crystal & symmetry & system & theory & remark & volume [Å³/atom] & lab value \\
\hline
Sr$_{2}$CuNiO$_{3}$Se & P4/nmm & - & MACE-MPA-0 (machine-learned potential) & - & 16 & - \\
Pt$_{3}$Se$_{2}$ & R32 & - & PBEsol & - & 18 & - \\
Ne & Im-3m & - & LDA & - & 15 & - \\
HfWSi$_{2}$C$_{4}$ & P3m1 & P3m1 chemical order, 20% hetero-pairs & r2SCAN & - & 12 & - \\
Ni$_{7}$Pd$_{2}$ & P-62m & - & r2SCAN & - & 12 & - \\
CaRh2O6 & P-31m & - & PBEsol & doubtful & 12 & - \\
HfZr5N6 & P-62m & - & PBEsol & - & 13 & - \\
CrN & I4/mmm & under biaxial strain of +1% in the (110) plane & PET-OMat-S (machine-learned potential) & - & 9 & unstrained CrN (Fm-3m): volume = 8.92 Å³/atom (diffraction) \\